Calculated properties

| Crystal | Symmetry | System | experimental value | Method | Remark | Calculated band gap [eV] |
|---|---|---|---|---|---|---|
| monoclinic GeSi2N4 | Pm | -2.4% biaxial strain in the (100) plane | - | DFT-PBE | - | 3.60 |
| orthorhombic Sr4Bi2PN | Amm2 | - | - | LDA+SOC | - | 0.00 |
| monoclinic YGaAl2N4 | Pm | on the lattice of InGaAl2N4 | - | HSEsol | - | 3.50 |
| tetragonal Li6BiAs | P4/mmm | - | - | HSE03 | - | 0.84 |
| rhombohedral GdB3C3 | R3m | - | - | DFT-PBEsol | - | 0.39 |
| trigonal InGaP2 | P3m1 | P3m1 order with 12% unlike pairs | Ga0.5In0.5P (alloy, F-43m): band gap 1.9 eV (298 K, direct, random alloy (disordered Ga/In)) | HSE06@PBE | - | 1.20 |
| rhombohedral InGaTe2 | R3m | - | - | HSEsol | - | 0.52 |
| orthorhombic CdZnSeTe | Pmm2 | +2% biaxial strain in the (001) plane, other dimensions held | - | HSE06@PBE | - | 1.43 |
| Mo2SSe3 | P-6m2 | - | - | PBE+D3(BJ) | - | 0.45 |
| hexagonal CdIn2GeO6 | P-6m2 | at 15 GPa | - | PBE+D3(BJ) | - | 0.00 |
| Al2Se2Te | - | sheet | - | hybrid DFT (HSE06) | - | 0.00 |
| 2H-SnS2 | P-3m1 | -2.4% uniaxial strain along [1-100] | unstrained SnS2 (P-3m1): band gap 2.28 eV (single crystal, XPS and inverse photoemission) | DFT (LDA) | - | 0.95 |
| trigonal MgZn3O4 | P3m1 | +1% biaxial strain in the (0001) plane, other dimensions held | Mg0.25Zn0.75O (alloy, wurtzite, P63mc): band gap 3.8 eV (film, 300 K, optical absorption) | mBJ | - | 2.95 |
| tetragonal W3MoO12 | P4/mmm | - | - | DFT-PBEsol | - | 0.21 |
| trigonal WMo3S3Se5 | P3m1 | +4.5% shear strain between [0001] and [1-100] | - | DFT (LDA) | - | 0.27 |
| CaFeO2 | Cmmm | - | - | DFT-PBE | not the ground state | 0.00 |
| Ge2PBr | - | 2D sheet, +2.4% biaxial strain in its plane | - | hybrid DFT (HSE06) | - | 1.41 |
| orthorhombic SnSi3O8 | Cmmm | - | - | WC | - | 3.68 |
| zinc blende aluminium antimonide | - | +1.2% biaxial strain in the (111) plane | unstrained AlSb (F-43m): band gap 1.65 eV (indirect) | r2SCAN+D3(BJ) | - | 1.40 |
| tetragonal DyBi2O4Cl | P4/mmm | - | - | DFT-PBE | doubtful: the gap is so narrow that the bands may be crossed or inverted | 0.14 |
| trigonal Ga5Al3N8 | P3m1 | - | - | HSE06@PBE | - | 3.83 |
| orthorhombic Al4PAs3 | Pmm2 | - | - | HSE06@PBE | - | 1.97 |
| orthorhombic ZnGeN2 | Pna21 | +3% biaxial strain in the (001) plane, other dimensions held | unstrained ZnGeN2 (Pna21): band gap 3.3 eV (approximate value) | HSE06@PBE | - | 2.75 |
| rhombohedral Al2PAs | R3m | -0.5% biaxial strain in the (0001) plane | - | HSE06@PBE | - | 2.01 |
| LiTi8O13 | R-3 | at 8 GPa | - | DFT-PBEsol | - | 0.00 |
| BaCdBiF | P4/nmm | +2% uniaxial strain along [001] | - | PBE0@PBE | - | 1.51 |
| triclinic K2Li8TaNbO10 | P1 | +1.6% biaxial strain in the (010) plane, other dimensions held | - | DFT (r2SCAN) | - | 4.59 |
| calcite-type gallium orthoborate | - | - | - | LDA+U | - | 4.10 |
| wurtzite BAs | P63mc | -1% biaxial strain in the (0001) plane | unstrained BAs (zincblende, F-43m): band gap 1.83 eV (single crystal, UV-Vis transmission) | DFT-PBE | - | 1.19 |
| cubic lead(II) titanate | Pm-3m | started as Pmmm | - | DFT-PBE | - | 1.64 |
| orthorhombic germanium(IV) selenide (GeSe2) | Fdd2 | +1.5% biaxial strain in the (001) plane | unstrained GeSe2 (P21/c): band gap 2.74 eV (at an unstated temperature) | DFT-PBE | - | 1.49 |
| trigonal In6PAs3Sb2 | P3m1 | +1.2% biaxial strain in the (0001) plane | - | DFT (r2SCAN) | - | 0.00 |